Calculated properties

PBEsol+SOC gives Fe$_2$Ga (I4/mcm, No. 140) a calculated band gap of 0.00 eV. WC predicts that I$_2$RbTl (R3m, No. 160) has a calculated band gap of 2.80 eV. HSE12 predicts that Al$_5$As$_6$Ga (C222, No. 21) (lattice fixed to that of GaAl$_5$P$_6$) has a calculated band gap of 2.13 eV. HSE06 gives ordered NaTa$_{0.5}$Nb$_{0.5}$O$_3$ (Imm2, No. 44) a calculated band gap of 3.60 eV. HSE06 gives Ba$_4$C$_2$CuLiO$_{10}$ (I-42m, No. 121) a calculated band gap of 2.75 eV. HSE06 predicts that Ru4Al3Sn (Pmmm) (on the lattice of Ru4Al3Ge) has a calculated band gap of 0.00 eV. HISS gives AgBCu$_2$ (R3m, No. 160) (lattice fixed to that of Pd$_2$AgB) a calculated band gap of 0.00 eV. HSE06 gives MoN$_2$Zr (Amm2, No. 38) a calculated band gap of 0.00 eV. HSE06 predicts that Ga$_5$InP$_6$ (R3, No. 146) has a calculated band gap of 2.09 eV. BEEF-vdW gives ordered In$_{0.5}$Ga$_{0.5}$BiS (Cm, No. 8) a calculated band gap of 0.49 eV. In experiments on Cs2NaFeCl6 (Fm-3m), the optical gap is 2.1 eV (roughly, at room temperature, by optical absorption and photoluminescence, on a single crystal). B1WC predicts that cesium sodium iron chloride double perovskite (Fm-3m, No. 225) (shear strain of +0.75% between the [001] and [110] directions) has a calculated band gap of 2.68 eV. optB88-vdW gives NiAs-type CuSn (P6$_3$/mmc, No. 194) a calculated band gap of 0.00 eV.